First-principles data

formula; space group; system; method; result; experiment
Cr3NaN; P-4m2, No. 115; -; DFT (LDA); "density of states within about 0.4 eV of the Fermi level 0.779 states/eV per atom; largest spin moment on one atom 2.964 μB"; -
RuPd2NiSi4; Pm, No. 6; +2.4% strain along the [100] axis, no transverse cell relaxation; LDA (VWN); density of states within about 0.2 eV of the Fermi level 0.251 states/eV per atom; -
Ba3Al2SnO8; Cm, No. 8; -; SevenNet-0 (machine-learned potential); "shear modulus (Hill average) 47.32 GPa; Young's modulus (Hill average) 114.4 GPa; Poisson's ratio (Hill average) 0.209; longitudinal speed of sound in a polycrystal 4.687 km/s; transverse speed of sound in a polycrystal 2.843 km/s; elastic Debye temperature 384.1 K"; -
Ru2PS; Pmm2, No. 25; -; DFT (LDA); formation energy -0.27 eV per atom; -
W3VS7Se; P3m1, No. 156; ε_biax = +2% in the (0001) plane; PBE+D3(BJ); net magnetic moment 0.06 μB per atom; -
CoNiGeSi; P21; -1.2% uniaxial strain along [100]; DFT-PBE; "density of states within about 0.2 eV of the Fermi level 0.471 states/eV per atom; energy relative to the unstrained cell 0.971 meV/atom; uniaxial stress, positive in tension -2.159 GPa"; -
ordered GaP0.25As0.25Sb0.5; I-4, No. 82; -; MACE-MPA-0 (machine-learned potential); "elastic constant C44 43.53 GPa; Poisson's ratio (Hill average) 0.268; Vickers hardness (empirical estimate) 4.682 GPa; longitudinal speed of sound in a polycrystal 4.380 km/s; transverse speed of sound in a polycrystal 2.466 km/s; elastic Debye temperature 277.2 K"; -
cristobalite-like BPO4; -; -; DFT-r2SCAN; volume 10.5 Å³ per atom; volume 10.38 Å³/atom (diffraction)
YInSi2O7; C2, No. 5; -; DFT-PBE; mean electron effective mass 0.47 electron masses; -
Li2TaSbO6; R3, No. 146; -; MACE-MPA-0 (machine-learned potential); "shear modulus (Hill average) 92.90 GPa; Young's modulus (Hill average) 222.7 GPa; elastic constant C11 227.5 GPa; elastic constant C12 39.41 GPa; elastic constant C13 83.10 GPa; elastic constant C33 253.6 GPa"; -
ClF3; Cmc21, No. 36; -; PBEsol+D3(BJ); mean electron effective mass 2.92 electron masses; -
Ta2Cl; C2/m; -; DFT-PBEsol; formation energy -0.11 eV per atom; -
ordered In0.5Ga0.5Se0.25Te0.75; Fmm2, No. 42; -; PET-OMat-S (machine-learned potential); volume 30.4 Å³ per atom; -
rocksalt NbC; -; -; DFT-PBE; volume 11.4 Å³ per atom; volume 11.16 Å³/atom (diffraction)
ordered SnS0.4Se0.4Te0.2; Imm2, No. 44; -; DFT-PBEsol; "lattice constant a 4.190 Å; lattice constant b 5.962 Å; lattice constant c 20.99 Å; density 5.974 g/cm³; mean distance to the nearest neighbour 2.899 Å; shortest distance from Sn to its first shell of neighbours 2.852 Å"; -
ordered Ga0.5Al0.5Sb0.75As0.25; Fmm2, No. 42; -; HSE06@PBE; calculated band gap 0.89 eV; -